Simulation summary

formula & symmetry & system & theory & remark & result & measured \\
\hline
Ti3NiPd2Ge3 & Amm2, No. 38 & uniaxial strain ∥ [100]: +4.5% & DFT (PBEsol) & - & lowest zone-center optical phonon frequency (negative if imaginary) 84.06 1/cm & - \\
Pb2In2O5 & P4/mmm, No. 123 & at the lattice parameters of Ba2In2O5 & DFT (PBEsol) & without LO-TO splitting & maximum zone-center phonon frequency (no LO-TO splitting) 651 1/cm & - \\
Na3LuI6 & R3 & - & PET-MAD-S 1.6+D3(BJ) (machine-learned potential) & without LO-TO splitting & maximum zone-center phonon frequency (no LO-TO splitting) 158 1/cm & - \\
Heusler TaCo2Al & - & (001) biaxial strain, ε = -0.75% & hybrid DFT (HSE06) & - & calculated band gap 0.0 eV & - \\
InGa4As2Sb3 & R3m, No. 160 & uniaxial strain ∥ [0001]: +1.5% & DFT (PBEsol) & - & DOS within ~0.2 eV of E_F 0.029 states/eV per atom; E(ε) − E(0) 1.872 meV atom⁻¹; σ (uniaxial, tension positive) 1.467 GPa & - \\
Ba2LaTaSe6 & R-3, No. 148 & - & vdW-DF2 & - & electron band mass 0.50 m0 & - \\
rock-salt magnesium selenide & - & uniaxial strain ∥ [111]: -4.5% & DFT-LDA & - & calculated band gap 1.3 eV & unstrained MgSe (zinc blende, F-43m): band gap = 4.05 eV (300 K) \\
MgScAu2 & P4/mmm, No. 123 & - & rSCAN & - & DOS within ~0.2 eV of E_F 0.443 states/eV per atom; average band velocity magnitude at E_F 7.857 10⁵ m/s & - \\
manganese tetraboride & Pnnm, No. 58 & - & WC & - & net magnetic moment μ 0.1 μB/atom & - \\
foordite (tin niobate) & - & -4.5% (001) biaxial strain, out-of-plane dimension fixed & DD-PBE0 & - & calculated band gap 2.3 eV & unstrained SnNb2O6 (C2/c): optical gap = 2.33 eV (roughly, with about 2.45 eV in most powders from a flux, at an unstated temperature, by diffuse reflectance) \\
TaNbAsSb & Pc, No. 7 & - & DFT (r2SCAN) & - & volumetric mass density 10.07 g/cm³; nearest-neighbor distance averaged over all atoms 2.673 Å; lattice parameter along the a axis 5.076 Å; lattice parameter b 5.084 Å; unit cell dimension c 6.526 Å; ∠(a, c) of the conventional cell 112.9 ° & - \\
VMg3Se4 & P-43m, No. 215 & - & DFT (PBEsol) & - & DOS within ~0.2 eV of E_F 0.729 states/eV per atom; spin polarization ratio near the Fermi energy 99.99 %; G_VRH 6.81 GPa; E_Hill 18.53 GPa; c11 34.46 GPa; c12 15.85 GPa & - \\